Calculated properties

Formula  Space group  System  Functional  Remark  Result  expt.
ScB₃N₄  #215  P-42m site ordering  DFT-r2SCAN  -  onset energy of strong light absorption (abs. coeff. 10/μm) 4.090 eV; reflectivity at 589 nm 18.70 %; refractive index at a wavelength of 589 nm 2.524; k at 589 nm 0.000; refractive index at a wavelength of 193 nm 2.362  -
Co₃Pt₂PdNi₂  #47  +1.2% strain applied along the [001] axis  EAM (force field)  -  E_strain 0.500 meV per atom; stress along the uniaxial loading direction (positive for tension) 1.109 GPa  -
MnRh₂Ga  #225  -  OFR2  -  ΔE_f -0.55 eV atom⁻¹  -
SrTiF₆ (strontium hexafluorotitanate)  #225  -  DFT (LDA)  doubtful  directionally averaged hole effective mass (harmonic mean) 6.189 m_0  -
ReMoSe4  Cmmm  -  rMS-RPBEl  -  cell volume per atom 21.0 Å³ per atom  -
Pb₂Cd₂SnSe₅  #2  pressurized to 1 GPa  PET-MAD-S 1.6 (machine-learned potential)  -  cell volume per atom 26.0 Å³ per atom  -
CuPTe₃  #136  -  MACE-MPA-0 (machine-learned potential)  -  cell volume per atom 29.6 Å³ per atom  -
V₅RhIn₂  #115  strained +3% in shear between [100] and [001]  r2SCAN-L  -  density of states N(E) averaged over approximately E_F ± 0.2 eV 0.723 states/eV per atom  -
Bi₂Se₂Te  #160  biaxial ε_∥ = +2%, (0001) plane  rev-vdW-DF2  -  cell volume per atom 31.3 Å³ per atom  unstrained Bi2Se2Te (R-3m): volume = 29.43 Å³/atom (diffraction)
CsK₅Sb₂  #156  -  DFT-PBEsol  -  bulk modulus 12 GPa  -
MnNi₅In₄  #123  -  PBEsol+SOC  -  magnetization M 0.40 μB per atom  -
Ba₂ScBiN₆  #123  +1.6% strain applied along the [110] axis  DFT-r2SCAN  -  cell volume per atom 16.2 Å³ per atom  -